[TASK] β-SnS [Cmcm], -0.8% uniaxial strain along [010]: threshold energy for strong absorption (10 per micrometer) = 1.934 eV, reflectance at 589 nm = 41.90 %, index of refraction n for 589 nm light = 4.455, optical extinction coefficient at a wavelength of 589 nm = 0.954, index of refraction n for 193 nm light = 1.335, optical extinction coefficient at a wavelength of 193 nm = 2.085; vs experiment: unstrained SnS (orthorhombic): refractive index 3.6 (single crystal, infrared, extrapolated to zero wavelength, excluding lattice and free-carrier parts, infrared reflection)
[r2SCAN meta-GGA] rhombohedral Al1 In1 Se6 Zn3 [R3]: threshold energy for strong absorption (10 per micrometer) = 3.261 eV, reflectance at 589 nm = 22.62 %, index of refraction n for 589 nm light = 2.806, optical extinction coefficient at a wavelength of 589 nm = 0.137, index of refraction n for 193 nm light = 2.345, optical extinction coefficient at a wavelength of 193 nm = 2.029
[M06-SX] monoclinic Ca1 Cu2 S1 Si1 Te3 [Pc]: threshold energy for strong absorption (10 per micrometer) = 2.853 eV, reflectance at 589 nm = 24.88 %, index of refraction n for 589 nm light = 2.991, optical extinction coefficient at a wavelength of 589 nm = 0.000, index of refraction n for 193 nm light = 2.201, optical extinction coefficient at a wavelength of 193 nm = 1.808
[r2SCAN meta-GGA] tetragonal Se2 Te1 [P41212]: threshold energy for strong absorption (10 per micrometer) = 1.278 eV, reflectance at 589 nm = 53.26 %, index of refraction n for 589 nm light = 4.962, optical extinction coefficient at a wavelength of 589 nm = 2.631, index of refraction n for 193 nm light = 1.203, optical extinction coefficient at a wavelength of 193 nm = 1.085
[r2SCAN meta-GGA] tetragonal Ge2 Hg1 Mg1 P4 [I-4], uniaxial ε_[001] = +2.4%, ε_⊥ = 0: threshold energy for strong absorption (10 per micrometer) = 2.022 eV, reflectance at 589 nm = 42.25 %, index of refraction n for 589 nm light = 4.591, optical extinction coefficient at a wavelength of 589 nm = 0.734, index of refraction n for 193 nm light = 1.573, optical extinction coefficient at a wavelength of 193 nm = 2.309
[r2SCAN meta-GGA] orthorhombic Be2 S1 Te3 Zn2 [Pmm2], under an applied pressure of 0.5 GPa: threshold energy for strong absorption (10 per micrometer) = 3.296 eV, reflectance at 589 nm = 23.76 %, index of refraction n for 589 nm light = 2.902, optical extinction coefficient at a wavelength of 589 nm = 0.009, index of refraction n for 193 nm light = 2.075, optical extinction coefficient at a wavelength of 193 nm = 2.642
[r2SCAN meta-GGA] rhombohedral calcium silicofluoride [R-3]: threshold energy for strong absorption (10 per micrometer) = 9.882 eV, reflectance at 589 nm = 2.443 %, index of refraction n for 589 nm light = 1.371, optical extinction coefficient at a wavelength of 589 nm = 0.000, index of refraction n for 193 nm light = 1.430, optical extinction coefficient at a wavelength of 193 nm = 0.000
[TASK] orthorhombic sulfur(IV) oxide [Aea2], +1.6% axial strain in the [100] direction: threshold energy for strong absorption (10 per micrometer) = 4.286 eV, reflectance at 589 nm = 4.913 %, index of refraction n for 589 nm light = 1.570, optical extinction coefficient at a wavelength of 589 nm = 0.000, index of refraction n for 193 nm light = 0.653, optical extinction coefficient at a wavelength of 193 nm = 1.204; vs experiment: SO2 (Aea2): refractive index 1.48 (film, at 670 nm, 85 K, two-angle laser interferometry)
[r2SCAN+D3(BJ)] monoclinic Br2 H2 Hf2 S1 Te1 [Pm]: threshold energy for strong absorption (10 per micrometer) = 2.281 eV, reflectance at 589 nm = 29.55 %, index of refraction n for 589 nm light = 3.379, optical extinction coefficient at a wavelength of 589 nm = 0.097, index of refraction n for 193 nm light = 2.190, optical extinction coefficient at a wavelength of 193 nm = 1.614
[r2SCAN meta-GGA] tetragonal Cl4 I2 K2 Sn1 [I4/mmm]: threshold energy for strong absorption (10 per micrometer) = 5.488 eV, reflectance at 589 nm = 11.18 %, index of refraction n for 589 nm light = 2.004, optical extinction coefficient at a wavelength of 589 nm = 0.020, index of refraction n for 193 nm light = 2.374, optical extinction coefficient at a wavelength of 193 nm = 1.098
[r2SCAN meta-GGA] 2H beta-CuCNS: threshold energy for strong absorption (10 per micrometer) = 3.290 eV, reflectance at 589 nm = 17.43 %, index of refraction n for 589 nm light = 2.433, optical extinction coefficient at a wavelength of 589 nm = 0.000, index of refraction n for 193 nm light = 1.579, optical extinction coefficient at a wavelength of 193 nm = 0.738
[OFR2] orthorhombic C3H3BrO2 [Cmc21]: threshold energy for strong absorption (10 per micrometer) = 3.067 eV, reflectance at 589 nm = 11.54 %, index of refraction n for 589 nm light = 2.029, optical extinction coefficient at a wavelength of 589 nm = 0.000, index of refraction n for 193 nm light = 1.365, optical extinction coefficient at a wavelength of 193 nm = 0.323
[r2SCAN meta-GGA] kesterite ZnCu2GeSe4: threshold energy for strong absorption (10 per micrometer) = 1.267 eV, reflectance at 589 nm = 24.79 %, index of refraction n for 589 nm light = 2.660, optical extinction coefficient at a wavelength of 589 nm = 0.867, index of refraction n for 193 nm light = 2.338, optical extinction coefficient at a wavelength of 193 nm = 1.972
[r2SCAN+D3(BJ)] monoclinic Al1 Ga3 N2 P2 [Pm]: threshold energy for strong absorption (10 per micrometer) = 2.835 eV, reflectance at 589 nm = 26.43 %, index of refraction n for 589 nm light = 3.110, optical extinction coefficient at a wavelength of 589 nm = 0.131, index of refraction n for 193 nm light = 2.272, optical extinction coefficient at a wavelength of 193 nm = 2.522
[HSE06 hybrid DFT] rhombohedral Ba2 H3 In3 Sn3 Sr1 [R3]: threshold energy for strong absorption (10 per micrometer) = 1.701 eV, reflectance at 589 nm = 44.20 %, index of refraction n for 589 nm light = 4.705, optical extinction coefficient at a wavelength of 589 nm = 1.087, index of refraction n for 193 nm light = 0.796, optical extinction coefficient at a wavelength of 193 nm = 1.813
[DFT (PBEsol)] CaHfNb2O8 [I-4m2]: threshold energy for strong absorption (10 per micrometer) = 4.367 eV, reflectance at 589 nm = 15.32 %, index of refraction n for 589 nm light = 2.286, optical extinction coefficient at a wavelength of 589 nm = 0.000, index of refraction n for 193 nm light = 2.469, optical extinction coefficient at a wavelength of 193 nm = 1.383
[HSE03] trigonal In1 Si1 Te3 [P-31m]: threshold energy for strong absorption (10 per micrometer) = 1.720 eV, reflectance at 589 nm = 35.88 %, index of refraction n for 589 nm light = 3.774, optical extinction coefficient at a wavelength of 589 nm = 0.868, index of refraction n for 193 nm light = 1.561, optical extinction coefficient at a wavelength of 193 nm = 2.659
[GW (G₀W₀@HSE06)] tetragonal Ag1 Cr1 Li1 O4 [I-4], uniaxial ε_[001] = +3.6%, ε_⊥ = 0: threshold energy for strong absorption (10 per micrometer) = 4.895 eV, reflectance at 589 nm = 10.27 %, index of refraction n for 589 nm light = 1.943, optical extinction coefficient at a wavelength of 589 nm = 0.000, index of refraction n for 193 nm light = 1.847, optical extinction coefficient at a wavelength of 193 nm = 0.515
[BEEF-vdW] tetragonal lead orthogermanate [I4/mmm]: threshold energy for strong absorption (10 per micrometer) = 2.707 eV, reflectance at 589 nm = 24.00 %, index of refraction n for 589 nm light = 2.921, optical extinction coefficient at a wavelength of 589 nm = 0.000, index of refraction n for 193 nm light = 2.309, optical extinction coefficient at a wavelength of 193 nm = 2.099
[DFT (PBEsol)] rhombohedral ordered Cd0.75Zn0.25S [R-3m], under an applied pressure of 12 GPa: threshold energy for strong absorption (10 per micrometer) = 2.928 eV, reflectance at 589 nm = 30.84 %, index of refraction n for 589 nm light = 3.497, optical extinction coefficient at a wavelength of 589 nm = 0.030, index of refraction n for 193 nm light = 1.514, optical extinction coefficient at a wavelength of 193 nm = 2.359
[r2SCAN meta-GGA] Hg2GeSe4 [I-42m]: threshold energy for strong absorption (10 per micrometer) = 2.068 eV, reflectance at 589 nm = 31.44 %, index of refraction n for 589 nm light = 3.474, optical extinction coefficient at a wavelength of 589 nm = 0.502, index of refraction n for 193 nm light = 1.937, optical extinction coefficient at a wavelength of 193 nm = 1.515
[r2SCAN meta-GGA] cubic Ag1 Cs2 F6 Sb1 [Fm-3m]: threshold energy for strong absorption (10 per micrometer) = 3.409 eV, reflectance at 589 nm = 8.620 %, index of refraction n for 589 nm light = 1.831, optical extinction coefficient at a wavelength of 589 nm = 0.000, index of refraction n for 193 nm light = 1.510, optical extinction coefficient at a wavelength of 193 nm = 0.140
[PBE0-1/3] cubic trilithium arsenate [P-43n], biaxial ε_∥ = -1.5%, (001) plane: threshold energy for strong absorption (10 per micrometer) = 8.469 eV, reflectance at 589 nm = 5.408 %, index of refraction n for 589 nm light = 1.606, optical extinction coefficient at a wavelength of 589 nm = 0.000, index of refraction n for 193 nm light = 1.744, optical extinction coefficient at a wavelength of 193 nm = 0.000
[HSE06+D3(BJ)] orthorhombic Hf1 O3 [Cmcm], biaxial ε_∥ = +1%, (010) plane: threshold energy for strong absorption (10 per micrometer) = 7.973 eV, reflectance at 589 nm = 9.575 %, index of refraction n for 589 nm light = 1.896, optical extinction coefficient at a wavelength of 589 nm = 0.000, index of refraction n for 193 nm light = 2.186, optical extinction coefficient at a wavelength of 193 nm = 0.024